First-principles data

GGA-PBE gives SrPbSn2O6 [Amm2] (+1.5% uniaxial strain along [010]) a calculated lowest direct bandgap of 2.045 eV.
GGA-PBE gives BeCd₂HgTe₄ [Pm] ((010)-plane biaxial strain: -1.5%) a cell parameter a of 6.332 Å, a cell parameter along the b axis of 4.541 Å, a length of lattice vector c of 8.886 Å, a calculated density of 6.141 g/cm3, an avg. NN distance rNN of 2.648 Å and a shortest Hg–neighbor distance in the first coordination shell of 2.832 Å.
SevenNet-l3i5 (machine-learned potential) predicts that PtNi3Si4 [Pmc21] (-2% uniaxial strain along [100]) has a volume of 12.8 Å3/atom.
GGA-PBE gives ZnSnPAs [I2₁2₁2₁] ((001)-plane biaxial strain: +1%) a cell parameter a of 5.858 Å, a cell parameter along the b axis of 5.888 Å, a length of lattice vector c of 11.59 Å, a calculated density of 4.820 g/cm3, an avg. NN distance rNN of 2.479 Å and a shortest As–neighbor distance in the first coordination shell of 2.503 Å.
r²SCAN predicts that Hf5ZrN6 [P2/m] (+2% biaxial strain in the (001) plane) has a first-shell Zr bond distance (max.) of 2.334 Å and a lattice strain perpendicular to the (001) planes of -1.567 %.
GGA-PBE gives Sr₃Ru₂O₇ [I4/mmm] a net magnetic moment μ of 0.31 μB per atom.
optB88-vdW predicts that InAlPAs [Pmm2] has a volume of 25.2 Å3/atom.
LDA gives NaSbTe₂ [R3̄m] (+3.6% strain along [0001], no Poisson relaxation) an electron effective mass of 0.13 m_e.
LDA gives AlB2-type TaB₂ [P6/mmm] ((0001)-plane biaxial strain: +1.5%) a DOS near EF (about ±0.2 eV) of 0.300 states/eV per atom, a Fermi-surface average of vF of 9.264 10⁵ m/s, an E_strain of 7.214 meV/atom and a mean in-plane stress (negative in compression) of 8.839 GPa.
GGA-PBE gives TaN [P6₃/mmc] (remark: doubtful: it includes the strain energy of another functional's geometry) a formation energy from the elements of -0.91 eV per atom. Experiment gives TaN (hexagonal) a formation enthalpy of -251 kJ/mol, or -1.3 eV/atom (298 K).
LDA gives ZnPbO₂ [P4mm] a formation energy from the elements of -1.19 eV per atom.
PET-OMat-S (machine-learned potential) gives IrRh₂Al₃ [C2/m] ((001)-plane biaxial strain: -2.4%) a volume of 13.2 Å3/atom.
mBJ gives Zn2SnGeO6 [R3] (+2% uniaxial strain along [0001]) a calculated lowest direct bandgap of 3.897 eV.
GGA-PBE gives VRuSi [P-62m] a formation energy from the elements of -0.48 eV per atom.
r²SCAN predicts that w-BN [P6₃mc] has a volume of 5.9 Å3/atom. In experiments on BN (F-43m), the volume is 5.91 Å³/atom (diffraction).
HSE06@PBE gives Na2KS3 [Amm2] (+2.25% uniaxial strain along [100]) a calculated lowest direct bandgap of 2.655 eV.